First-principles data

With DFT (PBEsol), we obtain for Mg2HgZn3Te6 in P3m1 a heat of formation of -0.5 eV per atom.

With r2SCAN meta-GGA, we obtain for MgTe in F-43m a Hill-averaged Poisson ratio of 0.338, a polycrystalline longitudinal elastic wave velocity v_l of 3.878 km s⁻¹, a transverse wave speed c_T in a polycrystalline solid of 1.919 km s⁻¹ and a θ_D from the mean sound velocity of 198.5 K.

Calculations on trigonal CsPbSbBr6 in No. 149 with HSE06 hybrid DFT yield a calculated energy gap of 3.5 eV.

With r2SCAN meta-GGA, we obtain for vacancy-ordered double perovskite Cs2ZrBr6 in Fm-3m (remark: without LO-TO splitting) a highest phonon wavenumber at q = 0 (without LO–TO splitting) of 224 cm-1.

Experiment gives unstrained CrAu4 (Au4X structure, I4/m) an ordered moment of 3.2 μB (for Cr, literature magnetic measurement). Calculations on monoclinic CrAu4 in No. 12 (+4.5% biaxial strain in the (001) plane) with PBEsol+SOC yield a D(E) averaged from about 0.4 eV below to about 0.4 eV above E_F of 0.516 states/eV per atom, a largest atomic spin magnetic moment of 3.476 μB and a maximum magnitude of the site-projected orbital moment of 0.025 μB.

With DFT (PBEsol), we obtain for hexagonal Zr4N2SbS in No. 187 (remark: without LO-TO splitting) a highest phonon wavenumber at q = 0 (without LO–TO splitting) of 518 cm-1.

Calculations on orthorhombic Y2Pd4AlGa3 in No. 38 with r2SCAN+rVV10 yield a heat of formation of -0.8 eV per atom.

With GW (G₀W₀@r2SCAN), we obtain for InAl2P2As in I-4m2 (-4.5% biaxial strain in the (110) plane, other dimensions held) a calculated min. direct gap of 2.315 eV.

Calculations on tetragonal AgAuCdSiS4 in No. 82 with MACE-MPA-0 (machine-learned potential) (remark: without LO-TO splitting) yield a highest phonon wavenumber at q = 0 (without LO–TO splitting) of 448 cm-1.

Calculations on HfAsSb in P4/nmm with DFT (PBEsol) yield a B_0 of 104 GPa.

With r2SCAN+SOC, we obtain for orthorhombic Hf2Nb2N3 in No. 44 a mean atomic volume of 13 Å³/atom.

Calculations on hexagonal Zr4B2SnGe in No. 187 with DFT (PBEsol) yield a D(E) averaged from about 0.2 eV below to about 0.2 eV above E_F of 0.332 states/eV per atom, a G_VRH of 82.23 GPa, a VRH-averaged elastic modulus E of 202.0 GPa, a C11 of 228.2 GPa, a C12 of 68.47 GPa and a C13 of 74.02 GPa.

With PET-OMat-S (machine-learned potential), we obtain for Pb2FeWO6 in Fm-3m (on the lattice of Ba2FeWO6) (remark: without LO-TO splitting) a highest phonon wavenumber at q = 0 (without LO–TO splitting) of 760 cm-1.

With DFT (PBEsol), we obtain for trigonal In2B2AsP3 in No. 156 a mean atomic volume of 17 Å³/atom.

With HSE06 hybrid DFT, we obtain for tetragonal Y2IrAgC in No. 123 a heat of formation of -0.6 eV per atom.

Calculations on Re4S5Se3 in Cm with r2SCAN+D3(BJ) yield a mean atomic volume of 19 Å³/atom.